DFT results

At the PET-OMat-S+D3(BJ) (machine-learned potential) level, Al$_{5}$B$_{2}$P$_{7}$ (Imm2) shows an elastic Debye temperature of 618.6 K.

According to r2SCAN+D3(BJ), AlBAs2 (R3m) has an elastic Debye temperature of 490.0 K.

According to DFT (PBEsol), Al$_{2}$PSb (P$\bar{4}$m2) has an elastic Debye temperature of 364.4 K.

According to PW91, CaGa$_{2}$Se$_{4}$ (I$\bar{4}$) has an elastic Debye temperature of 192.2 K.

At the PET-OMAD-S (machine-learned potential) level, Zn2Pd3 (Fmmm) shows an elastic Debye temperature of 304.1 K.

At the DFT (PBE) level, CuZnO$_{2}$ (P3m1) shows an elastic Debye temperature of 351.9 K.

According to rigid-ion Morse (force field), Mg$_{3}$ZnO$_{4}$ (Pm$\bar{3}$m) has an elastic Debye temperature of 753.9 K.

At the PET-OMAD-S (machine-learned potential) level, InScN$_{2}$ (I$\bar{4}$2d) shows an elastic Debye temperature of 388.7 K.

When Ti (α, A3, P63/mmc) is measured, the Debye temperature is 415 K. According to LAK, fcc Ti has an elastic Debye temperature of 402.8 K.

At the PET-OMAD-S (machine-learned potential) level, AlB$_{4}$P$_{5}$ (Cm) (remark: doubtful: the cell isn't fully relaxed) shows an elastic Debye temperature of 843.4 K.

According to DFT (PBE), In$_{3}$GaPSb$_{3}$ (Pmm2) has an elastic Debye temperature of 214.8 K.

According to PET-OMat-S (machine-learned potential), CuPdOSe (Cm) has an elastic Debye temperature of 258.3 K.

According to DFT-LDA, B2SbAs (P-4m2) has an elastic Debye temperature of 552.1 K.

At the DFT (PBE) level, TlGa$_{2}$P$_{3}$ (I$\bar{4}$m2) shows an elastic Debye temperature of 319.0 K.

According to DFT (PBE), InScO$_{3}$ (R3c) has an elastic Debye temperature of 505.2 K.

Measurements on SiO2 (P3121) find a Debye temperature of 563 K (from elastic constants, acoustic-resonance spectroscopy). At the non-SCC DFTB (tight binding) level, low quartz (SiO$_{2}$) shows an elastic Debye temperature of 505.6 K.